Computed values

aluminium antimonide (AlSb) (ε = +2% along [110], all other strain components zero) was studied in PET-MAD-S 1.6 (machine-learned potential) (remark: without LO-TO splitting), where its ω$_{max}$(Γ) equals 302 cm-1. In experiments on unstrained AlSb (F-43m), the highest zone-centre phonon is 319 cm⁻¹ (infrared reststrahlen reflectivity). Within DFT-PBEsol, AlIrMo$_{3}$Nb$_{3}$ (space group R3) (remark: without LO-TO splitting) is found to have an ω$_{max}$(Γ) of 325 cm-1.